First-principles data

When the (010) surface of CdZn3S4 (space group Cm) (3.9 Å film) is calculated with GAM, the ionisation energy is 6.35 eV.

We ran HSE12s on the (11$\bar{2}$0) surface plane of Na$_2$Li$_2$SrP$_2$ (space group No. 166) (4.4 Å film) and found that its ionisation energy is 3.16 eV.

We ran r2SCAN on the (100) surface of BiSb3Te6 (space group Imm2) (6.5 Å film) and found that its nearest-neighbor distance averaged over all atoms is 2.935 Å, its film thickness (nucleus to nucleus) is 6.072 Å and its separation of the closest pair of atoms is 2.815 Å.

We ran DD-RSH-CAM on I-site Sn (site 3 of 4) in BaPdI$_4$O$_{12}$ (space group No. 1) (8.33% Sn) (remark: doubtful) and found that its calculated largest gap near E$_F$ is 2.804 eV. In the lab, undoped BaPdI4O12 (P1) shows a band gap of 1.97 eV (UV-vis diffuse reflectance).

We ran HSE06 on ordered Cd$_{0.8}$Hg$_{0.2}$Te (space group No. 8) and found that its separation of the closest pair of atoms is 2.840 Å.

We ran MACE-MPA-0 (machine-learned potential) on Cd$_2$SnGeP$_2$As$_2$ (space group No. 5) and found that its formation energy from the elements is -0.10 eV per atom.

We ran r2SCAN+rVV10 on the (100) surface of ZrIrAs (space group Imm2) (4.1 Å film) and found that its average DOS within approximately ±0.2 eV of the Fermi level is 0.809 states/eV per atom.

We ran r2SCAN on neutral interstitial Cu in CuAlSnSe$_4$ (space group No. 74) (28-atom cell, from the pure elements) and found that its formation enthalpy is 0.59 eV.

When the (010) surface plane of TiCo$_2$NiSi$_2$ (space group No. 11) (7.3 Å film) is calculated with HSE06, the work function φ is 4.51 eV.

We ran HSE06 on Hf substituting for Y (site 1 of 2) in Y3Sc2InN6 (space group C2/m) (1 in 9) and found that its energy of substitution is -0.47 eV.

We ran r2SCAN on the (001) surface plane of Cu3Ti-type Cu$_3$Sn (4.8 Å film) and found that its nearest-neighbor distance averaged over all atoms is 2.546 Å, its film thickness (nucleus to nucleus) is 3.107 Å and its separation of the closest pair of atoms is 2.506 Å.

We ran PBEsol on the (0001) surface plane of Co$_3$Pd (space group No. 194) (8.2 Å film) and found that its magnetic moment is 1.41 μB/atom.

We ran rev-vdW-DF2 on Pt-site B in 1T-platinum diselenide (space group No. 164) (1 in 9) (remark: doubtful: it includes the strain energy of another functional's geometry) and found that its energy of substitution is 2.38 eV.

We ran RS-DDH on Ta-site W in Bi$_3$TaO$_7$ (space group No. 20) (1 in 4) and found that its calculated largest gap near E$_F$ is 1.871 eV, its calculated E$_{gap}$ (HOMO-LUMO) is 1.347 eV and its net spin magnetisation per cell is 1 Bohr magnetons.

We ran r2SCAN on Na-site Mg (site 3 of 3) in Na$_5$NpO$_6$ (space group No. 12) (1 in 15) (remark: doubtful: the cell isn't fully relaxed) and found that its energy of substitution is -2.49 eV.

When Pt$_2$NiPdAu$_2$Ga$_2$ (space group No. 99) is calculated with PBEsol, the average DOS within approximately ±0.4 eV of the Fermi level is 0.327 states/eV per atom and the PtPdAuGa–PtNiAuGa mixing energy (P4mm endmembers as reference) is 16.11 meV per atom.

When the (100) surface plane of SrRhZn (space group No. 129) (4.5 Å film) is calculated with PET-OMAD-S (machine-learned potential), the γ$_{surf}$ is 0.88 J m-2.

We ran BEEF-vdW on a neutral Sc interstitial in Sc3Ge2 (space group R-3) (30-atom cell) and found that its average DOS within approximately ±0.4 eV of the Fermi level is 0.804 states/eV per atom.

When a neutral Sb-on-In antisite defect (next to 1 Sb and 5 Se) in In$_3$SbSe$_2$ (space group No. 139) (30-atom cell) is calculated with r2SCAN+SOC, the average DOS within approximately ±0.4 eV of the Fermi level is 0.299 states/eV per atom.

When Ni$_9$HfTi$_8$ (space group No. 157) is calculated with MACE-MPA-0 (machine-learned potential), the Θ$_D$ (elastic) is 257.4 K.

We ran PET-MAD-S 1.6 (machine-learned potential) on ordered SnS$_{0.5}$Te$_{0.5}$ (space group No. 26) and found that its bulk modulus B$_0$ is 23 GPa.

We ran PBEsol on Sr4AlGa5 (space group Amm2) and found that its polycrystalline shear wave velocity is 2.459 km s⁻¹ and its Θ$_D$ (elastic) is 268.9 K.

When a neutral C-site vacancy in TiNb$_3$CN$_3$ (space group No. 221) (32-atom cell, from the pure elements) is calculated with SCAN+rVV10 (remark: doubtful: it includes the strain energy of another functional's geometry), the formation enthalpy is -0.19 eV.

We ran r2SCAN on the (110) surface of BaAu2 (space group I41/amd) (9.4 Å film) and found that its γ$_{surf}$ is 0.52 J m-2.

We ran DD-r2SCANH on neutral interstitial Cs in Cs$_2$SnCl$_4$Br$_2$ (space group No. 139) (36-atom cell) (remark: doubtful) and found that its calculated largest gap near E$_F$ is 3.370 eV and its net spin magnetisation per cell is 1 Bohr magnetons.

We ran HSE06+D3 on a sheet of NaH3O2 (space group Pbca) (1 layer) and found that its electron effective mass m* is 0.75 m_e.

We ran PBEsol on VCr2Pt8 (space group Immm) and found that its bulk modulus B$_0$ is 220 GPa.

We ran LDA on Ta$_3$Si$_4$ (space group No. 139) and found that its average DOS within approximately ±0.4 eV of the Fermi level is 0.441 states/eV per atom.

We ran sX-LDA on LaBiO$_2$IBr (space group No. 44) and found that its optical transition energy (median) is 6.492 eV.

When Y$_8$PtSe$_3$S$_4$ (space group No. 166) is calculated with PBEsol, the average DOS within approximately ±0.4 eV of the Fermi level is 0.460 states/eV per atom.

We ran HSE06 on the (100) surface of VAu3 (space group P4/nmm) (6.2 Å film) (remark: doubtful: it includes the strain energy of another functional's geometry) and found that its γ$_{surf}$ is 1.11 J m-2.

We ran PBEsol on YTaN$_2$ (space group No. 166) and found that its average DOS within approximately ±0.2 eV of the Fermi level is 0.332 states/eV per atom, its average Fermi velocity is 6.494 10⁵ m/s, its Voigt–Reuss–Hill shear modulus is 151.0 GPa, its VRH Young's modulus is 378.9 GPa, its elastic stiffness constant C$_{11}$ is 440.4 GPa and its elastic stiffness constant C$_{12}$ is 142.1 GPa.